Computed values

When Rb3K3Te2SSe3 [R3] is calculated with DFT-HSE06, the enthalpy of formation is -1.0 eV/atom.
We ran DFT-r2SCAN on In4SOTe4 [Imm2] and found that its cell volume per atom is 41 Å^3/atom.
When Al4PAsSb2 [R3m] (shear strain of +2.4% between the [1-100] and [11-20] directions) is calculated with DFT-HSE06, the calculated minimum direct band gap is 1.106 eV, the total energy per atom referenced to zero strain is 1.898 meV per atom and the shear stress component is 0.999 GPa.
We ran DFT (LDA) on SrRu2Ga3 [P6/mmm] and found that its enthalpy of formation is -0.3 eV/atom.
When GeSiO4 [Cmmm] (-1% equibiaxial strain in (001)) is calculated with MACE-MPA-0+D3(BJ) (machine-learned potential), the total energy per atom referenced to zero strain is 2.509 meV per atom and the mean biaxial stress (tension positive) is -4.712 GPa.
We ran rVV10 on Hf2PtS3Se3 [P3m1] and found that its electron effective mass m* is 0.46 mₑ.
We ran DFT (LDA) on WC-type ZrTe and found that its mean density of states in a window of roughly ±0.2 eV centred on EF is 0.149 states/eV per atom.
We ran PET-MAD-S 1.6+D3(BJ) (machine-learned potential) on Li2AgBiCl6 [R3] and found that its incompressibility is 28 GPa.
When Co5In [P-62m] is calculated with DFT-r2SCAN, the enthalpy of formation is 0.2 eV/atom.
As measured, unstrained WS2 (P63/mmc) has a thermal conductivity of 2.9 W/(m K) (along c, 295 K, frequency-domain thermoreflectance). We ran rev-vdW-DF2 on 2H-WS2 [P63/mmc] (-4.5% [1-100] uniaxial strain) (remark: doubtful: two programs disagree under rev-vdW-DF2) and found that its c-axis lattice thermal conductivity at 300 K is 2.624 W/m-K.
As measured, unstrained AgInO2 (3-layer polytype, R-3m) has a highest zone-centre phonon of 614 cm⁻¹ (powder, Raman). When delafossite AgInO2 [R-3m] (-3% strain along the [11-20] axis, no transverse cell relaxation) is calculated with PET-OMat-S+D3(BJ) (machine-learned potential) (remark: without LO-TO splitting), the highest Γ-point phonon frequency is 603 cm⁻¹.
When KCuSe (P63/mmc) is measured, the volume is 24.06 Å³/atom (diffraction). When KCuSe [P-6m2] is calculated with DFT-r2SCAN, the cell volume per atom is 24 Å^3/atom.
When MgNb2Ru3 [P4/mmm] is calculated with HISS, the lowest Γ-point phonon frequency excluding acoustic modes (imaginary reported as negative) is 106.3 cm⁻¹.
We ran DFT (LDA) on AgBiSnS4 [Imma] (remark: doubtful: it includes the strain energy of another functional's geometry) and found that its enthalpy of formation is -0.4 eV/atom.
When MgTiGa2 [P4/mmm] is calculated with MS-B86bl, the mean density of states in a window of roughly ±0.2 eV centred on EF is 0.382 states/eV per atom and the ⟨vF⟩ is 5.364 10⁵ m/s.
We ran HSE06+D3 on CaN2Cl2 [C2/m] and found that its calculated band-gap energy is 7.2 eV.